First-principles data

TiN (titanium mononitride) by r2SCAN -> volume per atom 9.5 Å3/atom; vs lab value: volume = 9.49 Å³/atom (diffraction)
FeSi-type chromium monosilicide by PBEsol -> volume per atom 11.8 Å3/atom; vs lab value: volume = 12.33 Å³/atom (diffraction)
BaZr(BO3)2 (R-3) by r²SCAN+rVV10 -> volume per atom 13.0 Å3/atom; vs lab value: BaZr(BO3)2 (R3c): volume = 13.07 Å³/atom (diffraction)
Pb$_{15}$TiO$_{17}$ (lead titanium oxide) (Pmm2) by r²SCAN+rVV10 -> volume per atom 18.6 Å3/atom
BaSr$_{5}$O$_{6}$ (barium strontium oxide) (C2/m) by r2SCAN -> volume per atom 17.9 Å3/atom
Ca$_{2}$FeCoB$_{2}$ (calcium iron cobalt boride) (P$\bar{4}$m2) by r2SCAN -> volume per atom 17.6 Å3/atom
CuMg$_{2}$GaS$_{4}$ (copper magnesium gallium sulfide) (I$\bar{4}$2m) by r²SCAN+rVV10 -> volume per atom 20.4 Å3/atom
ZnSb$_{2}$O$_{5}$ (Pbca) by r2SCAN -> volume per atom 12.8 Å3/atom
TaWO$_{5}$ (tantalum tungsten oxide) (C2/c) by r²SCAN+U -> volume per atom 12.2 Å3/atom
Hf-Nb-In compound Hf$_{2}$NbIn (P4/mmm) by r2SCAN -> volume per atom 20.9 Å3/atom
Fe-Zn compound Fe$_{6}$Zn (R$\bar{3}$m) by r2SCAN -> volume per atom 11.9 Å3/atom
Hf(CN$_{2}$)$_{2}$ (hafnium carbodiimide) (Pbcn) by r²SCAN+rVV10 -> volume per atom 15.1 Å3/atom
rocksalt scandium monobismuthide (Fm$\bar{3}$m) by r2SCAN -> volume per atom 27.1 Å3/atom
ZrTiSb (I4/mmm), no spin by r2SCAN -> volume per atom 20.6 Å3/atom
Co-W-Al compound Co$_{2}$WAl (Fm$\bar{3}$m) by r2SCAN -> volume per atom 12.6 Å3/atom
Ta2MnFe3 (P63/mmc) by r2SCAN -> volume per atom 13.5 Å3/atom
MgBeO$_{2}$ (magnesium beryllium oxide) (P3$_{1}$21) by r2SCAN -> volume per atom 8.7 Å3/atom
PrSn2 (Cmmm) by r²SCAN+rVV10 -> volume per atom 28.1 Å3/atom
scheelite-type strontium chromate(VI) by r²SCAN+U -> volume per atom 13.8 Å3/atom; vs lab value: SrCrO4 (P21/c): volume = 14.26 Å³/atom (diffraction)
Nd$_{6}$UO$_{12}$ (neodymium uranium oxide) (R$\bar{3}$) by r2SCAN -> volume per atom 15.8 Å3/atom
RbGd2CuTe4 (Cmcm) by r2SCAN -> volume per atom 32.9 Å3/atom
Cs$_{4}$CrSe$_{4}$ (cesium chromium selenide) (P4$_{2}$/nmc) by r²SCAN+rVV10 -> volume per atom 39.6 Å3/atom
Fe$_{2}$P$_{2}$O$_{7}$ (iron(II) pyrophosphate) (P2$_{1}$/c) by HSE06 -> volume per atom 11.3 Å3/atom; vs lab value: volume = 10.37 Å³/atom (296 K, diffraction)
HfTi$_{3}$C$_{2}$ (hafnium titanium carbide) (P$\bar{3}$m1) by r2SCAN -> volume per atom 14.1 Å3/atom
Cs4Co3F10 (Cmce) by HSE06 -> volume per atom 18.9 Å3/atom; vs lab value: volume = 18.42 Å³/atom (293 K, diffraction)
La-Pd-In compound La$_{3}$PdIn (Pm$\bar{3}$m) by r2SCAN -> volume per atom 35.5 Å3/atom
Tl$_{4}$TeSe$_{3}$ (C2/c) by r²SCAN+rVV10 -> volume per atom 30.8 Å3/atom
ZnGaAlO4 (Imma) by r2SCAN -> volume per atom 9.9 Å3/atom
Sr3Ga2O6 (Pa-3), no spin by r2SCAN -> volume per atom 15.9 Å3/atom
Li-In-Bi compound Li$_{2}$InBi (Fm$\bar{3}$m) by r²SCAN+rVV10 -> volume per atom 21.7 Å3/atom
3R delafossite YCuO$_{2}$ by r²SCAN+U -> volume per atom 15.3 Å3/atom
BeB$_{2}$C$_{2}$ (Pmmn) by rev-vdW-DF2 -> volume per atom 7.8 Å3/atom